crystal & symmetry & system & method & remark & result & experiment \\
\hline
Mo4STe7 & Cm & - & rev-vdW-DF2 & - & d$_{min}$(Te–first shell) 2.719 Å; maximum distance from Te to its first-shell neighbors 2.754 Å & - \\
Cs2In2Br3F3 & R3m & +2.4% biaxial strain in the (0001) plane & DFT-LDA & - & mean atomic volume 26.7 Å^3/atom & - \\
InAlSb$_2$ & P3m1 & - & GW (G0W0@PBE) & - & theoretical E$_{gap}$ 0.73 eV & - \\
orthorhombic perovskite lanthanum indate & - & - & GGA-PBE & - & mean atomic volume 14.5 Å^3/atom & volume 13.97 Å³/atom (295 K, diffraction) \\
Sr$_2$HfZrO$_6$ & P4/mmm & - & GGA-PBE & - & volumetric mass density 6.253 g/cc; average nearest-neighbour interatomic distance 2.245 Å; unit-cell parameter a 4.156 Å; length of lattice vector c 8.315 Å; average of the 12 shortest interatomic distances from the Sr site 2.939 Å & - \\
SrNi$_2$As$_2$ & I4/mmm & (001)-plane biaxial strain: +2.4% & MACE-MPA-0 (machine-learned potential) & - & strain energy per atom 6.902 meV per atom; mean in-plane stress (negative in compression) 2.571 GPa & - \\
ZrTa$_4$W$_3$C$_8$ & R3m & (0001)-plane biaxial strain: -0.8% & GGA-PBEsol & - & unit-cell parameter a 3.111 Å; length of lattice vector c 61.85 Å; volumetric mass density 14.06 g/cc; average nearest-neighbour interatomic distance 2.193 Å; d$_{min}$(W–first shell) 2.159 Å; maximum distance from W to its first-shell neighbors 2.210 Å & - \\
α-NaAlO2 & R-3m & - & SevenNet-0 (machine-learned potential) & without LO-TO splitting & maximum zone-center phonon frequency (no LO-TO splitting) 658 cm⁻¹ & - \\
Cs$_3$Rb$_3$CoO$_4$ & P6$_3$mc & - & PBE+U & - & theoretical gap between occupied and unoccupied bands at the sampled k-points (may overestimate the band gap, reported as 0 below 0.1 eV) 0.46 eV & - \\
SrBrI & - & sheet & r²SCAN & - & theoretical lowest direct bandgap 5.281 eV & - \\
Th2N2BrCl & P21/m & +3% biaxial strain in the (001) plane, other dimensions held & GGA-PBEsol & - & strain energy per atom 18.01 meV per atom; mean in-plane stress (negative in compression) 4.446 GPa & - \\
PbGeO2 & Cm & at 2 GPa & rev-vdW-DF2 & - & maximum distance from Ge to its first-shell neighbors 1.978 Å; volumetric strain -6.345 % & - \\
CoNiC2O6 & R-3 & +0.8% biaxial strain parallel to (10-10) & GGA-PBE & - & length of lattice vector c 15.08 Å; volumetric mass density 4.163 g/cc; average nearest-neighbour interatomic distance 1.460 Å; d$_{min}$(Ni–first shell) 2.092 Å; maximum distance from Ni to its first-shell neighbors 2.112 Å; strain perpendicular to the (10$\bar{1}$0) plane -0.569 % & - \\
baddeleyite-type titania & - & - & RPBE & doubtful: it includes the strain energy of another functional's geometry & enthalpy of formation -2.88 eV atom⁻¹ & TiO2 (rutile, P42/mnm): formation enthalpy -218 kcal/mol (298 K) \\
InGaO$_3$ & R$\bar{3}$ & shear strain of +3.38% between the [1$\bar{1}$00] and [11$\bar{2}$0] directions & DFT-LDA & doubtful & hole eff. mass (directional harmonic avg.) 1.490 m0 & - \\
AlPS$_4$ (aluminum thiophosphate) & I222 & (001)-plane biaxial strain: +1.6% & DFT-LDA & - & theoretical E$_{gap}$ 1.96 eV & - \\
cubic BaZrO3 & Pm-3m & +1% uniaxial strain along [111] & rigid-ion Morse (force field) & - & strain energy per atom 0.986 meV per atom; uniaxial tensile stress (negative in compression) 2.142 GPa & - \\
Li$_2$NbBiO$_6$ & R$\bar{3}$ & (0001)-plane biaxial strain: +0.8% & PET-OMat-S+D3(BJ) (machine-learned potential) & - & mean atomic volume 11.5 Å^3/atom & - \\
TaSi2CGe2 & P3m1 & -3% biaxial strain in the (0001) plane & GGA-PBE & - & unit-cell parameter a 3.432 Å; length of lattice vector c 20.27 Å; volumetric mass density 6.336 g/cc; average nearest-neighbour interatomic distance 2.162 Å; d$_{min}$(C–first shell) 1.927 Å; maximum distance from C to its first-shell neighbors 2.057 Å & - \\
beta-lithium beryllium silicate & - & uniaxial strain ∥ [010]: +2.25% & GGA-PBEsol & - & unit-cell parameter a 4.690 Å; unit-cell edge length b 5.055 Å; length of lattice vector c 7.651 Å; volumetric mass density 2.665 g/cc; average nearest-neighbour interatomic distance 1.718 Å; d$_{min}$(O–first shell) 1.638 Å & Li2BeSiO4 (Pc): a = 4.702 Å (single crystal, single-crystal X-ray diffraction, on the paper's own axes); unstrained Li2BeSiO4 (liberite, Pc): density 2.688 g/cm³ \\
WSSe & - & sheet, -0.5% biaxial strain in its plane & Stillinger-Weber (force field) & - & strain energy per atom 0.717 meV per atom; average in-plane stress (tensile positive) -0.783 N/m & - \\
Mg14AgSb & P-6m2 & - & r²SCAN & - & unit-cell parameter a 6.271 Å; length of lattice vector c 10.22 Å; volumetric mass density 2.718 g/cc; average nearest-neighbour interatomic distance 3.091 Å; d$_{min}$(Ag–first shell) 3.071 Å; maximum distance from Ag to its first-shell neighbors 3.136 Å & - \\
TaNbV$_2$N$_4$ & Pm & uniaxial strain ∥ [100]: -0.75% & PET-OMat-S (machine-learned potential) & - & mean atomic volume 9.9 Å^3/atom & - \\
Ta$_3$BC$_2$ & I4/mmm & external pressure of 16 GPa & PW91 & - & mean density of states in a window of roughly ±0.2 eV centred on E$_F$ 0.312 states/eV per atom & - \\